Calculated properties

formula, space group, system, measured, method, cell volume per atom [Å³ per atom]
Hf4CN3, Pmmm, -, -, PBEsol, 11.5
Pt3Ge2, Cmcm, -, Pt3Ge2 (Pnma): volume = 15.83 Å³/atom (diffraction), HISS, 15.8
Ag-Pd-Pt compound AgPd2Pt5, Amm2, -, -, PET-OMAD-S (machine-learned potential), 15.1
HfSSe, P21/m, -, -, rVV10, 24.4
niobium nitride Nb2N, P63/mmc, -, -, SevenNet-0 (machine-learned potential), 13.9
titanium zirconium molybdenum silicide TiZrMoSi6, P2, -, -, r2SCAN+SOC, 14.6
BaSrCuGa, R3m, -, -, r2SCAN+rVV10, 35.1
Cs5F4Br, C2/m, -, -, AM05, 31.7
indium silver antimonide InAg2Sb, R-3m, -, -, r2SCAN, 22.4
ordered PdIn0.5Al0.5, Fm-3m, -, -, LDA, 15.3
lithium mercury nitride Li4HgN2, R-3m, -, -, AM05, 11.1
NaInP2Se3S3, P1, -, -, r2SCAN+D3(BJ), 23.8
Ge3Si2C3, Fmm2, -, -, LDA, 12.9
ordered PbS0.5Se0.5, R-3m, -, -, PBEsol, 27.0
CaGa2B2O7, R32, -, -, SevenNet-l3i5 (machine-learned potential), 14.2
anti-CdCl2-type Y2C, -, -1.6% biaxial strain in the (0001) plane, unstrained Y2C (R-3m): volume = 22.71 Å³/atom (diffraction), optB88-vdW, 22.1